Calculated properties

Calculations on Ag2BiAlSe4 (C2/m) with PET-OMat-S (machine-learned potential) (remark: without LO-TO splitting) yield a highest phonon wavenumber at q = 0 (without LO–TO splitting) of 254 cm^-1.
Calculations on LaTiPt2Ge2 (P-3m1) with SevenNet-l3i5 (machine-learned potential) (remark: without LO-TO splitting) yield a highest phonon wavenumber at q = 0 (without LO–TO splitting) of 212 cm^-1.
With MACE-MPA-0 (machine-learned potential), we obtain for SrMg2Sb2O8 (P-3) (remark: without LO-TO splitting) a highest phonon wavenumber at q = 0 (without LO–TO splitting) of 897 cm^-1.
With PET-OMat-S (machine-learned potential), we obtain for TlAg₂CsSe₂ (P3̄m1, no. 164) (remark: without LO-TO splitting) a highest phonon wavenumber at q = 0 (without LO–TO splitting) of 137 cm^-1.
Calculations on Ni₃PtZr₂Si₄ (P4̄m2, no. 115) with PET-OMat-S (machine-learned potential) (remark: without LO-TO splitting) yield a highest phonon wavenumber at q = 0 (without LO–TO splitting) of 453 cm^-1.
With PET-OMat-S (machine-learned potential), we obtain for Ni₂Rh₅Re (I4/mmm, no. 139) (remark: without LO-TO splitting) a highest phonon wavenumber at q = 0 (without LO–TO splitting) of 236 cm^-1.
Calculations on wurtzite CdTe (P63mc) with PET-MAD-S 1.6+D3(BJ) (machine-learned potential) (remark: without LO-TO splitting) yield a highest phonon wavenumber at q = 0 (without LO–TO splitting) of 147 cm^-1. As measured, CdTe (F-43m) has a highest zone-centre phonon of 141 cm⁻¹ (Raman scattering).
Calculations on Ta₂TiC (Cmmm, no. 65) with SG4 (remark: without LO-TO splitting) yield a highest phonon wavenumber at q = 0 (without LO–TO splitting) of 807 cm^-1.
Calculations on AuPb₂O₂I (R3̄m, no. 166) with MACE-MPA-0 (machine-learned potential) (remark: without LO-TO splitting) yield a highest phonon wavenumber at q = 0 (without LO–TO splitting) of 498 cm^-1.
With PET-MAD-S 1.6 (machine-learned potential), we obtain for InB4N5 (Imm2) (remark: without LO-TO splitting) a highest phonon wavenumber at q = 0 (without LO–TO splitting) of 1146 cm^-1.
With PET-OMat-S (machine-learned potential), we obtain for La2Au3Sn6 (I4mm) (remark: without LO-TO splitting) a highest phonon wavenumber at q = 0 (without LO–TO splitting) of 189 cm^-1.
Calculations on PbCaK₂Br₆ (Fm3̄m, no. 225) with PET-OMAD-S (machine-learned potential) (remark: without LO-TO splitting) yield a highest phonon wavenumber at q = 0 (without LO–TO splitting) of 204 cm^-1.
With rev-vdW-DF2, we obtain for Te₂O₂SeS (Pm, no. 6) (remark: doubtful: it relaxed to a cell whose proportions differ from the given one's by over 8%; without LO-TO splitting) a highest phonon wavenumber at q = 0 (without LO–TO splitting) of 570 cm^-1.
Calculations on LaMnNP (P4/nmm) with r2SCAN (remark: doubtful; without LO-TO splitting) yield a highest phonon wavenumber at q = 0 (without LO–TO splitting) of 721 cm^-1.
With rVV10, we obtain for C₅H₅N₃O (P1̄, no. 2) (at 6 GPa) (remark: without LO-TO splitting) a highest phonon wavenumber at q = 0 (without LO–TO splitting) of 3442 cm^-1.
Calculations on B₂Al₂P₃Sb (Cm, no. 8) with MACE-MPA-0+D3(BJ) (machine-learned potential) (remark: without LO-TO splitting) yield a highest phonon wavenumber at q = 0 (without LO–TO splitting) of 537 cm^-1.
Calculations on BSiSbN₄ (R3, no. 146) with PET-OMat-S (machine-learned potential) (remark: without LO-TO splitting) yield a highest phonon wavenumber at q = 0 (without LO–TO splitting) of 1195 cm^-1.
With HSE06+D3(BJ), we obtain for C₁₀H₄N₂S₂ (P1̄, no. 2) (at 4 GPa) (remark: without LO-TO splitting) a highest phonon wavenumber at q = 0 (without LO–TO splitting) of 3272 cm^-1.
With LDA, we obtain for MnLi₂Cl₄ (I4̄2m, no. 121) (remark: without LO-TO splitting) a highest phonon wavenumber at q = 0 (without LO–TO splitting) of 388 cm^-1.
With EAM (force field), we obtain for AlPd₂Pt (Fmmm, no. 69) (remark: doubtful; without LO-TO splitting) a highest phonon wavenumber at q = 0 (without LO–TO splitting) of 307 cm^-1.
Calculations on InZnPSe (R3m, no. 160) with BLYP (remark: without LO-TO splitting) yield a highest phonon wavenumber at q = 0 (without LO–TO splitting) of 299 cm^-1.
With r2SCAN+D3(BJ), we obtain for C4H5N3Se (P-1) (at 3 GPa) (remark: without LO-TO splitting) a highest phonon wavenumber at q = 0 (without LO–TO splitting) of 3243 cm^-1.
With PET-OMat-S+D3(BJ) (machine-learned potential), we obtain for Bi₄Sb₂Te₉ (Cm, no. 8) (remark: without LO-TO splitting) a highest phonon wavenumber at q = 0 (without LO–TO splitting) of 157 cm^-1.
Calculations on Al₄Pt₅Mg (P4/mmm, no. 123) with r2SCAN (remark: without LO-TO splitting) yield a highest phonon wavenumber at q = 0 (without LO–TO splitting) of 337 cm^-1.